{"formula": "CdZnHg2STe3", "sg": "No. 38", "case": "biaxial ε_∥ = -1.6%, (001) plane", "xc": "DFT (LDA)", "calculated band-gap energy [eV]": 0.00}
{"formula": "FrKBrCl", "sg": "No. 10", "xc": "mBEEF", "calculated band-gap energy [eV]": 5.04}
{"formula": "Mo3S2Te4", "sg": "P3m1", "xc": "rVV10", "calculated band-gap energy [eV]": 0.00}
{"formula": "infinite-layer SrCuO2", "case": "biaxial ε_∥ = -1.6%, (001) plane", "xc": "LDA (VWN)", "calculated band-gap energy [eV]": 0.00, "lab value": "unstrained SrCuO2 (phase not stated): optical gap 1.8 eV (charge-transfer gap)"}
{"formula": "TaO", "sg": "No. 129", "case": "+2.4% [001] uniaxial strain, lateral dimensions fixed", "xc": "hybrid DFT (HSE06)", "calculated band-gap energy [eV]": 0.00}
{"formula": "NaInSe2", "sg": "No. 164", "case": "biaxial ε_∥ = -2%, (0001) plane", "xc": "HISS", "calculated band-gap energy [eV]": 2.36}
{"formula": "BiNbO4", "sg": "P2/c", "xc": "HSE12s+SOC", "calculated band-gap energy [eV]": 3.18, "lab value": "BiNbO4 (Pnna): optical gap 3.08 eV (at an unstated temperature, by diffuse reflectance, on a polycrystal)"}
{"formula": "Ba2CuAl7", "sg": "No. 115", "xc": "hybrid DFT (HSE06)", "calculated band-gap energy [eV]": 0.00}
{"formula": "AgCd2GaTe4", "sg": "No. 121", "xc": "hybrid DFT (HSE06)", "calculated band-gap energy [eV]": 1.34}
{"formula": "HfZr2S2Se4", "sg": "No. 156", "case": "1.5 GPa", "xc": "MS1", "calculated band-gap energy [eV]": 0.53}
{"formula": "BaAuSn", "sg": "P63/mmc", "case": "+1.5% biaxial strain in the (11-20) plane, other dimensions held", "xc": "hybrid DFT (HSE06)", "calculated band-gap energy [eV]": 0.00}
{"formula": "Na2AuCoO4", "sg": "No. 8", "xc": "hybrid DFT (HSE06)", "calculated band-gap energy [eV]": 3.71}